Computed values

Formula  Space group  observed  Method  Remark  Result
ZnCd<sub>3</sub>Se<sub>4</sub>O<sub>12</sub>  P-1  -  PBE+D3  doubtful: it includes the strain energy of another functional's geometry  E<sub>f</sub> -1.06 eV per atom
Cu3TeS3Cl  R3m  volume = 20.34 Å³/atom (293 K, diffraction)  PET-OMat-S+D3(BJ) (machine-learned potential)  -  average volume per atom 19.4 Å³/atom